Calculated properties

Within DFT-PBEsol, Be5STe4 [Imm2] is found to have a volume per atom of 20 Å^3/atom.
V2Mo3 [R-3m] was studied in LDA (VWN), where its density of states within about 0.2 eV of the Fermi energy equals 0.620 states/eV per atom.
Ba3Zr2PbO9 [P-3m1] was studied in DFT-HSE06, where its theoretical smallest valence-to-conduction band gap at the same k-point equals 4.678 eV.
Nb3Co2Ga3 [P-62m] was studied in DFT-PBEsol, where its aggregate shear-wave velocity VS equals 2.976 km s⁻¹ and its elastic-constant Debye temperature TD equals 404.0 K.
Within DFT-HSE06, C15 TaV2 (biaxial ε∥ = -0.8%, (111) plane) is found to have a density of states within about 0.2 eV of the Fermi energy of 1.160 states/eV per atom, a strain energy Es of -0.015 meV atom⁻¹ and an average in-plane normal stress (+ tensile, − compressive) of -0.840 GPa.
Within N12, TiPdGe [P-62m] is found to have a density of states within about 0.2 eV of the Fermi energy of 0.498 states/eV per atom.
RuCu2Ag [P3m1] was studied in DFT-r2SCAN, where its theoretical band gap equals 0.0 eV.
α-silver gallium oxide [R-3m] (shear strain of +2.25% between the [1-100] and [11-20] directions) was studied in WC, where its strain energy Es equals 1.491 meV atom⁻¹ and its tangential stress equals 1.727 GPa.
Al2S2Se [Imm2] (on the lattice of Ga2S2Se) was studied in r2SCANh, where its theoretical band gap equals 2.2 eV.
Mo2GaC MAX phase [P63/mmc] (biaxial ε∥ = +2%, (0001) plane) was studied in HSEsol, where its lowest optical phonon frequency at Γ (imaginary shown as negative) equals 87.96 cm^-1.
Within DFT-HSE06, Sc4PSe3 [Pm-3m] (biaxial ε∥ = -1%, (111) plane) is found to have a theoretical band gap of 0.0 eV.
SrMgSi3 [I-4m2] (same cell size and shape as SrMgAl3) was studied in DFT-r2SCAN, where its mean NN distance equals 2.863 Å and its mean distance between the Si site and its first-shell neighbors equals 2.728 Å.
Within rev-vdW-DF2, Zr3SSe5 [P31m] is found to have a volume per atom of 25 Å^3/atom.
HfSe2I2 [C2/m] was studied in r2SCAN+D3(BJ), where its enthalpy of formation equals -1.1 eV atom⁻¹.
Within GAM, L10 TiIr is found to have a density of states within about 0.2 eV of the Fermi energy of 0.995 states/eV per atom and an average electron speed at the Fermi level of 4.068 10⁵ m/s.
Within PET-OMat-S (machine-learned potential), Sr2SbCl [R-3m] is found to have an enthalpy of formation of -1.6 eV atom⁻¹.
Nb6As5P [P-62m] was studied in MS0, where its enthalpy of formation equals -0.8 eV atom⁻¹.
Within MACE-MPA-0 (machine-learned potential), ScCuOS [R-3m] is found to have an enthalpy of formation of -2.0 eV atom⁻¹.
MoOBr2I2 [C2/m] was studied in vdW-DF-cx, where its lowest optical phonon frequency at Γ (imaginary shown as negative) equals 52.22 cm^-1.
Within HSE06+BSE, SiCO4 [C2221] is found to have a binding energy E_bind of the lowest momentum-direct exciton of 1.070 eV, an optical gap (lowest bright exciton) of 7.662 eV and a refractive index at 589 nm including excitonic effects of 1.691.
W2CoPt [Pmm2] was studied in DFT-r2SCAN, where its cell parameter a equals 2.700 Å, its b equals 4.365 Å, its c lattice constant equals 4.805 Å, its crystal density equals 18.23 g/cm³ and its mean NN distance equals 2.681 Å.
Ag2Ga2S3Te [C2] (-0.75% biaxial strain in the (010) plane) was studied in DFT-r2SCAN, where its volume per atom equals 23 Å^3/atom.
Within DFT-r2SCAN, B6C [R-3m] is found to have a volume per atom of 8 Å^3/atom. Experimentally, B6C (Cmcm) has a volume of 8.21 Å³/atom (diffraction).
WIn2SbO8 [Cmmm] was studied in DFT-PBEsol, where its volume per atom equals 12 Å^3/atom.